First-principles data

At the PBE level, NiMnCs2I6 (P-3m1) shows an a-axis lattice constant of 8.281 Å, a cell parameter along the c axis of 6.880 Å, a mass per unit volume of 4.637 g cm⁻³, a mean nearest-neighbour distance of 3.072 Å, a shortest Mn nearest-neighbour distance of 2.881 Å and a longest Mn–neighbour distance in the first coordination sphere of 2.881 Å. At the PBE level, GaSb3As4 (R3m) (remark: without LO-TO splitting) shows a maximum zone-center phonon frequency (no LO-TO splitting) of 269 cm⁻¹. At the WC level, Heusler InAg2Li shows a near-Fermi-level density of states (DOS, window half-width ≈ 0.2 eV) of 0.281 states/eV per atom and a mean Fermi velocity ⟨v_F⟩ of 12.39 10⁵ m/s. At the RPBE level, TiHf3O8 (Cmmm) shows an E_form of -3.12 eV atom⁻¹. At the PBEsol level, GaLaSrO4 (I4mm) (uniaxially strained by +2% along [110], zero transverse strain) shows an average electron effective mass of 0.66 m_0. According to HSE03, a sheet of NiO (+0.75% biaxial strain in its plane) (remark: doubtful: the cells may be in different spin or electronic states, so their differences needn't come from the stated change) has a maximum local spin moment of 1.155 μB. At the HSEsol level, Ga4In4SSe7 (Pm) shows a calculated bandgap of 1.17 eV. According to PBEsol, AuNaO (Cmme) has a mass per unit volume of 7.066 g cm⁻³, a mean nearest-neighbour distance of 2.061 Å, an a-axis lattice constant of 6.903 Å, a unit-cell edge length b of 7.534 Å, a cell parameter along the c axis of 4.264 Å and a ⟨d⟩ from the Na site to its 2 NNs of 2.202 Å. According to LDA, LiNbO3 (P4/mbm) has a bulk elastic modulus of 166 GPa. In the lab, LiNbO3 (R3c) shows a bulk modulus of 115.4 GPa (single crystal, 298 K, constant E, Reuss value from measured single-crystal elastic constants). According to PBE, Sn3GeO8 (P2/m) has a mean atomic volume of 11.9 Å^3/atom. According to PBEsol, GaInY2O6 (P-6m2) (+2% (0001) biaxial strain) has a calculated bandgap of 2.30 eV. At the non-SCC DFTB (tight binding) level, alpha-quartz SiO2 (P3221) shows a ΔE (vs. Pccn phase) of -13.39 meV/atom. According to PW91, InSb has a mean atomic volume of 36.4 Å^3/atom. As measured, it has a volume of 34.12 Å³/atom (diffraction). At the PET-MAD-S 1.6 (machine-learned potential) level, wurtzite MgO (P63mc) shows a mean atomic volume of 11.8 Å^3/atom. In experiments on MgO (Fm-3m), the volume is 9.34 Å³/atom (diffraction). According to PBE+D3(BJ), cubic BAs (F-43m) has a calculated bandgap of 1.41 eV. As measured, it has a band gap of 1.82 eV (zincblende). According to rev-vdW-DF2, GeSn6C7 (R3m) has a near-Fermi-level density of states (DOS, window half-width ≈ 0.4 eV) of 0.230 states/eV per atom. At the PBE level, Al2RhFe (Fm-3m) (using the LiRhAl2 cell parameters) shows a bulk elastic modulus of 120 GPa. At the r²SCAN level, CrCuF5 (Pnma) shows a calculated E_CBM − E_VBM over the mesh k-points only (may exceed the true E_g, taken as 0 if below 0.1 eV) of 1.23 eV. At the PET-MAD-S 1.6 (machine-learned potential) level, BiSnAg6 (Pmm2) shows an E_form of 0.06 eV atom⁻¹. At the PBEsol level, In4NPAs2 (P-42m) (under 1 GPa) shows a relative volume variation of -1.344 %. According to PBEsol, Al2PtCo (P2/m) has an E_form of -0.77 eV atom⁻¹. At the PET-OMat-S (machine-learned potential) level, Cu2SSe (P3m1) (remark: without LO-TO splitting) shows a maximum zone-center phonon frequency (no LO-TO splitting) of 336 cm⁻¹. At the PBEsol level, AuInTe2 (P3m1) shows a mass per unit volume of 7.191 g cm⁻³, a mean nearest-neighbour distance of 2.744 Å, an a-axis lattice constant of 4.538 Å, a cell parameter along the c axis of 7.342 Å and a ⟨d⟩ from the In site to its 4 NNs of 2.863 Å. At the PET-OMAD-S (machine-learned potential) level, NiCo3Si8 (Pmmm) (+2% (001) biaxial strain) shows an elastic strain energy of 9.532 meV/atom and an average in-plane normal stress (+ tensile, − compressive) of 5.644 GPa.